With PBE+D3(BJ), we obtain for an ultrathin sheet of 6R-TaS2 (layer count 3) a work function φ of 5.09 eV. Experiment gives TaS2 (P63/mmc) a work function of 5.6 eV.
Calculations on the (010) surface of Ru2Pt [Immm] (9.6 Å film) with PBE yield a work function φ of 4.99 eV.
Calculations on the (110) surface of rock-salt AlAs [Fm-3m] (13.0 Å film) with PBEsol yield a work function φ of 4.74 eV.
With PBEsol, we obtain for a sheet of TaMoSe4 a work function φ of 5.47 eV.
With PBEsol, we obtain for the (010) HfWO4 surface [Cmmm] (thickness t = 13.9 Å) a work function φ of 3.63 eV.
With PBE, we obtain for the (001) MnP-type IrSi surface (thickness t = 6.3 Å) a work function φ of 4.89 eV. Measurements on IrSi (Pnma) find a work function of 5.08 eV (photoemission in UHV).
With LDA, we obtain for the (11-20) surface of InGaP2 [R-3m] (5.7 Å film) a work function φ of 4.96 eV.
Calculations on the (10-10) SiC surface [P6_3/mmc] (thickness t = 12.5 Å) with PBE+D3(BJ) yield a work function φ of 5.91 eV. Experimentally, SiC (hexagonal, P63mc) has a work function of 4.4 eV (300 K).
With PBE, we obtain for the (100) ordered TiSi0.5Sn0.5 surface [Pmn2_1] (thickness t = 7.6 Å) a work function φ of 4.03 eV.
Calculations on the (001) Hf2NbN3 surface [Cmcm] (thickness t = 8.9 Å) with r²SCAN+rVV10 yield a work function φ of 2.35 eV.
With PBEsol, we obtain for a slab cut parallel to the (111) plane of TiPt3 (roughly 9 Å in thickness, outermost Pt sites occupied by Ir) a work function φ of 5.32 eV.
Calculations on the (10-10) surface of hcp Ru [P63/mmc] (4.7 Å film) with PBE+rVV10L yield a work function φ of 4.95 eV. Measurements on it find a work function of 4.6 eV (single crystal, (10-10) face, recommended from several methods).
Calculations on the (100) surface of TaW [Cmmm] (11.2 Å film) with r2SCAN yield a work function φ of 3.99 eV.
Calculations on the (11-20) TlSbTe2 surface [R-3m] (thickness t = 11.2 Å) with PBE yield a work function φ of 4.27 eV.
Calculations on the (101) Ir2ZnB2 surface [I4/mmm] (thickness t = 11.5 Å) with LAK yield a work function φ of 4.49 eV.
With PBEsol, we obtain for the (101) VSb2 surface [I4/mcm] (thickness t = 10.5 Å) a work function φ of 4.23 eV.